When Lu1 Pt5 (P6/mmm) is calculated with DFT-PBEsol, the electronic DOS in a window of about ±0.2 eV centered on the Fermi energy is 0.731 states/eV per atom.

We ran MACE-MPA-0 (machine-learned potential) on La1 O6 Sc2 Y1 (P3̄m1) (-1.5% (0001) biaxial strain, out-of-plane dimension fixed) and found that its elastic strain energy is 6.856 meV per atom and its mean in-plane normal stress in the tension-positive convention is -5.163 GPa.

We ran AM05 on Ni1 W2 (Fm3̄m) and found that its calculated VBM–CBM gap is 0.00 eV.

When Ca3 S1 Se2 (P3m1) is calculated with DFT-PBE, the compression modulus is 50 GPa.

When TaVO5 (I4mm) (on the lattice of TaNbO5) is calculated with DFT-PBE (remark: doubtful: the gap is so narrow that the bands may be crossed or inverted), the calculated VBM–CBM gap is 0.02 eV.

We ran DFT-PBEsol on Pb3ZrTi2O9 (Cmmm) (at 4 GPa) and found that its direction-averaged hole mass mh (harmonic mean) is 0.444 m_0.

We ran DFT-PBE on Mo1 O9 W2 (Cmmm) and found that its mean atomic volume is 15.3 Å³ per atom.

We ran DFT (LDA) on Fe1 Mn3 Ni12 (P4/mmm) ((001) biaxial strain, ε = +3%) and found that its (001) out-of-plane strain is -3.636 %.

When Hf2 O6 Pb1 Sr1 (P4/mmm) is calculated with SCAN, the E_form is -3.28 eV/atom.

We ran LAK on ZrTi3NbN5 (I4mm) and found that its electronic DOS in a window of about ±0.2 eV centered on the Fermi energy is 0.384 states/eV per atom.

We ran PBE+D3(BJ) on Al1 Cl6 Cs2 Na1 (Fm3̄m) ((001) biaxial strain, ε = -1%) (remark: doubtful) and found that its direction-averaged hole mass mh (harmonic mean) is 1.630 m_0.

We ran DFT-PBEsol on barium sulphate (BaSO₄) (Cmcm) (remark: doubtful) and found that its direction-averaged hole mass mh (harmonic mean) is 5.451 m_0.

We ran DFT-PBEsol on C2 Si1 Ti1 (Pm) (Pm ordering, 67% unlike pairs) and found that its mean atomic volume is 11.6 Å³ per atom.

When Cd1 O6 Si2 Sn1 (C2/c) is calculated with SevenNet-l3i5 (machine-learned potential), the E_form is -2.11 eV/atom.

We ran DFT-PBE on Hf1 O8 Ti3 (C2/m) and found that its lattice parameter a is 9.386 angstrom, its lattice constant b is 6.092 angstrom, its c-axis length is 4.712 angstrom, its theoretical density is 5.548 g cm⁻³, its mean NN distance is 1.977 angstrom and its cell angle beta (conventional cell) is 90.41 degrees.

We ran DFT-PBEsol on Fe1 O4 Ti1 (C222) and found that its longest Ti bond length in the first coordination shell is 1.989 angstrom.

Experimentally, Mg1 O2 Zn1 (alloy, P63mc) has a band gap of 4.5 eV (film). We ran HSE06@PBE on Mg1 O2 Zn1 (P3m1) ((0001) biaxial strain, ε = +0.5%) and found that its calculated Eg (direct) is 3.294 eV.

When Al1 N2 Sc1 (C2/m) (-1% uniaxial deformation along [001]) is calculated with DFT-PBEsol (remark: without LO-TO splitting), the highest Γ-point phonon frequency is 718 1/cm.

We ran DFT-PBEsol on rhombohedral lithium metaniobate (R3c) and found that its direction-averaged hole mass mh (harmonic mean) is 1.853 m_0.

When As2 Ba2 O5 (P2₁/c) is calculated with DFT-PBE, the average electron effective mass is 1.10 m_0.

When unstrained As2 Cd2 Sr1 (P-3m1) is measured, a = 4.46, c = 7.42 Å. We ran DFT-PBEsol on As2 Cd2 Sr1 (P3̄m1) ((0001) biaxial strain, ε = +2.4%) and found that its lattice parameter a is 4.548 angstrom, its c-axis length is 7.213 angstrom, its theoretical density is 5.941 g cm⁻³, its mean NN distance is 2.841 angstrom, its minimum first-shell distance around As is 2.757 angstrom and its longest As bond length in the first coordination shell is 3.178 angstrom.

When Na1 S2 Zr1 (R3m) is calculated with DFT (LDA), the elastic constant C13 is 40.83 GPa, the elastic constant C33 is 123.1 GPa, the elastic constant C44 is 30.55 GPa, the isotropic Poisson ratio (VRH) is 0.276, the polycrystalline P-wave velocity is 5.614 km s⁻¹ and the shear sound speed (polycrystalline) is 3.124 km s⁻¹.

Measurements on unstrained Mo5B2Si (I4/mcm) find a band gap of 0 eV (a metal, no gap). We ran r2SCAN+SOC on T2-Mo₅B₂Si ((001) biaxial strain, ε = -1.2%) and found that its calculated VBM–CBM gap is 0.00 eV.

When Li2 Mn1 O8 V3 (P31c) is calculated with PBE+U, the magnetic moment is 0.57 μ_B/atom.